- inverse trirutile V₂WO₆: DFT (PBE) maximum atomic magnetic moment μ_max 1.19 μB, magnetisation μ0M 0.00 T, absolute value of the spin polarization at EF 0.0 %, energy of the lowest non-ferromagnetic order relative to the ferromagnetic state -27 meV per magnetic atom [measured: ordered moment 0.9 μB (for V, neutron powder diffraction)]